Simulation summary

compound, space group, system, method, result, expt.
lutetium oxyfluoride, "P4/nmm, tetragonal", -, HSE06, calculated band-gap energy 4.71 eV, -
Ba3Cu2Cd4Ge6, I4/mmm, -, r²SCAN, calculated band-gap energy 0.00 eV, -
calcium uranate, "P4/mbm, tetragonal", non-spin-polarized, r²SCAN, formation enthalpy -3.42 eV per atom, CaUO4 (R-3m): formation enthalpy -1998.3 kJ/mol (298 K)
CrBrF2, I41/amd, -, r2SCAN+U, maximal altermagnetic spin-splitting energy 0.29 eV; average AM spin splitting 0.040 eV; stabilization energy of the best altermagnetic state over the best non-altermagnetic state 10.2 meV per magnetic atom, -
ordered Ba0.5Ca0.5MnO3, "C222_1, orthorhombic", -, r2SCAN+U, volumetric mass density 5.32 g/cm³; energy above the convex hull of competing phases 41 meV per atom, -
yttrium antimonide, "P6_3/mmc, hexagonal", -, r2SCAN+rVV10, volume per atom 29.3 A^3/atom, YSb (Fm-3m): volume 29.28 Å³/atom (diffraction)
La2TeO6, P21/c, no spin, r2SCAN+rVV10, volume per atom 15.1 A^3/atom, -
Rb3Cd2F7, "I4/mmm, tetragonal", -, HSE06, calculated Eg (direct) 6.80 eV, -
LuFe4B, "P6/mmm, hexagonal", -, r²SCAN, volume per atom 12.7 A^3/atom, -
La4Rh3, "I-43d, cubic", -, PBE, volume per atom 26.2 A^3/atom, volume 25.70 Å³/atom (diffraction)
Sr2CrMoO6, Fm-3m, transition: Curie, "PBE force theorem, Monte Carlo", Curie temperature from the magnetic force theorem 525 K, Curie temperature 473 K (B-site ordered perovskite)
LiBaBr3, P21/m, -, r²SCAN, volume per atom 30.6 A^3/atom, -
Gd3CTeBr2, "I4_122, tetragonal", -, r2SCAN+rVV10, formation enthalpy -1.43 eV per atom, -
GdBeGa, P-6m2, -, r²SCAN, volumetric mass density 6.94 g/cm³; energy above the convex hull of competing phases 85 meV per atom; E_coh per atom 3.99 eV per atom; Fermi-level density of states 0.38 per eV per atom, -
K2UO4, I4/mmm, -, r2SCAN+rVV10, volumetric mass density 5.15 g/cm³; energy above the convex hull of competing phases -62 meV per atom; E_coh per atom 5.62 eV per atom, -
ThTaO4Cl, "P2_1/m, monoclinic", -, r²SCAN, formation enthalpy -3.34 eV per atom, -
lithium superoxide, "R-3m, rhombohedral", -, r²SCAN, volumetric mass density 2.40 g/cm³; energy above the convex hull of competing phases 41 meV per atom; E_coh per atom 3.41 eV per atom; Fermi-level density of states 0.27 per eV per atom, -
NiMn2VO6, "P1, triclinic", -, r2SCAN+rVV10, net spin moment 0.70 μB/atom, -
MnRu2P, "Fm-3m, cubic", -, r²SCAN, bulk modulus B0 250 GPa, -
cobalt metagermanate, "Fdd2, orthorhombic", -, r2SCAN+U, volume per atom 10.5 A^3/atom, CoGeO3 (C2/c): volume 11.11 Å³/atom (diffraction)
Gd4BiO4Br, "P4_2/mmc, tetragonal", -, r2SCAN+rVV10, net spin moment 0.00 μB/atom, -
CsMnFeTe3, "C222_1, orthorhombic", -, r2SCAN+rVV10, volume per atom 32.6 A^3/atom, -
ScSn2NbO6, P-31c, -, HSE06, calculated band-gap energy 2.19 eV, -
CuFeO(PO4), "C2/c, monoclinic", species: H2O, r²SCAN, energy released on H2O uptake 0.65 eV per molecule; gravimetric H2O uptake in the first step 15.6 %, -